Calculated properties

Q: What does DFT-PBEsol give for cobalt nickel silicide (CoNiSi4) in P4/mmm, no. 123 (under biaxial strain of +3% in the (001) plane)?
A: The strain along the (001) plane normal is -3.004 %.

Task: estimate the PET-OMat-S+D3(BJ) (machine-learned potential) result for magnesium zinc oxide (MgZn2O3) in P3m1, no. 156 (under biaxial strain of +1.5% in the (10-10) plane).
Answer: strain energy 3.042 meV atom⁻¹ and average in-plane stress (tensile positive) 2.709 GPa

Task: estimate the PET-OMat-S (machine-learned potential) result for SiO2 in P6222 (+1.5% uniaxial strain along [1-100]).
Answer: V/N 14.1 Å³ per atom
When unstrained SiO2 (P6222) is measured, the volume is 13.23 Å³/atom (diffraction).

Q: What does PBE+D3(BJ) give for palladium bismuth aluminum chloride (Pd3Bi2AlCl2) in I-4m2, no. 119 (P = 1 GPa)?
A: The volume strain ε_V is -2.207 %.

Task: estimate the PET-OMat-S (machine-learned potential) result for WMoSi4 in P2.
Answer: frequency of the lowest Γ-point optical mode (negative values denote imaginary frequencies) 116.5 cm^-1

Task: estimate the EAM (force field) result for Ni2Cu3Co3 intermetallic in P-6m2, no. 187.
Answer: second-order elastic constant C11 148.2 GPa, second-order elastic constant C12 148.6 GPa, second-order elastic constant C13 65.71 GPa, second-order elastic constant C33 278.1 GPa and second-order elastic constant C44 18.37 GPa

Q: What does DFT-PBEsol give for ordered Hf0.5Zr0.5Se2 in I-4m2, no. 119 (P = 4.5 GPa)?
A: The volume strain ε_V is -9.075 %.

Task: estimate the DFT-PBE result for manganese aluminum boride MAB phase in Cmmm, no. 65.
Answer: V/N 9.1 Å³ per atom
In experiments on Mn2AlB2 (Cmmm), the volume is 9.35 Å³/atom (diffraction).